Simulation summary

formula  space group  system  method  electron band mass [m_e]  measured
tetragonal bismuth oxyselenide (Bi2O2Se)  I4/mmm, no. 139  applied [001]–[100] shear of +1.5%  LDA (VWN)  0.16  unstrained Bi2O2Se (body-centred tetragonal, I4/mmm): electron mass 0.14 m_e (single crystal, in the basal plane, 10 K, ARPES)
orthorhombic Ca2BiInS5  Cmc2_1, no. 36  P = 4 GPa  r2SCAN  0.31  -